Simulation summary

Task: estimate the rigid-ion Morse (force field) result for Gd2S3-type Sc2O3.
Answer: V/N 11.2 Å3/atom
Measurements on Sc2O3 (Ia-3) find a volume of 11.89 Å³/atom (296 K, diffraction).

Q: What does PBEsol give for Mo4CoRh (F-43m) (on the lattice of Cr4CoRh)?
A: The Poisson's ratio (Hill) is 0.374, the longitudinal sound velocity vl (polycrystalline) is 8.244 km s⁻¹, the transverse sound velocity vt of the polycrystalline aggregate is 3.693 km s⁻¹ and the Debye temperature derived from elastic moduli is 549.0 K.

Task: estimate the WC result for Co4Si (I4/m) (spins alternating (001) planes).
Answer: net magnetization 0.00 Bohr magnetons per atom

Q: What does PBEsol give for CaSiP2O8 (C2/c) (-1.2% strain applied along the [001] axis)?
A: The strain energy Es is 0.745 meV/atom and the stress along the uniaxial loading direction (positive for tension) is -1.615 GPa.

Task: estimate the HSE06 result for BaSr2Mg3O6 (C2) (+1.5% shear strain between [100] and [010]).
Answer: ⟨dNN⟩ 2.089 Å, shortest Sr–neighbor distance in the first coordination shell 2.498 Å and distance from Sr to its farthest first-shell neighbor 2.538 Å

Q: What does PBEsol give for HfZrTaO6 (Cmmm)?
A: The mean density of states in a window of roughly ±0.4 eV centred on EF is 0.504 states/eV per atom and the energy per atom referenced to the I4mm atomic arrangement is 7.551 meV/atom.

Q: What does r2SCAN+D3(BJ) give for C4S6 (P21/c) (under 3 GPa pressure)?
A: The distance from C to its farthest first-shell neighbor is 1.753 Å and the relative volume variation is -13.29 %.

Q: What does PBEsol give for Sr2IrPt3In4 (P-4m2)?
A: The V/N is 22.4 Å3/atom.

Q: What does PBEsol give for La2Hf2O5Se2 (I4/mmm) (+0.75% biaxial strain in the (001) plane)?
A: The computed minimum direct energy gap is 1.782 eV.

Q: What does rVV10 give for C4H16B5NO11 (P1) (under biaxial strain of +1.5% in the (001) plane) (remark: doubtful: the cell isn't fully relaxed)?
A: The direction-averaged hole mass mh (harmonic mean) is 8.674 m_e, the strain energy Es is 0.498 meV/atom and the mean in-plane normal stress in the tension-positive convention is 0.538 GPa.

Q: What does r²SCAN give for Hf4Te5S (C2/m)?
A: The mean density of states in a window of roughly ±0.2 eV centred on EF is 0.307 states/eV per atom.

Q: What does PBEsol give for KInSe2 (R-3m)?
A: The softest optical mode frequency at q = 0 (negative if unstable) is 89.88 cm⁻¹.

Q: What does r²SCAN give for LiAgAlInS4 (I-4) (shear strain of +1.5% between the [001] and [100] directions)?
A: The computed bandgap energy is 2.31 eV.

Q: What does HSE06 give for Na2CuF4 (P21/c) (+2.4% (010) biaxial strain, out-of-plane dimension fixed)?
A: The computed bandgap energy is 4.94 eV.

Q: What does PET-MAD-S 1.6 (machine-learned potential) give for SrBaSb (I4/mmm)?
A: The V/N is 39.4 Å3/atom.

Q: What does r²SCAN give for MgNi2O4 (Fd-3m)?
A: The net magnetization is 0.29 Bohr magnetons per atom.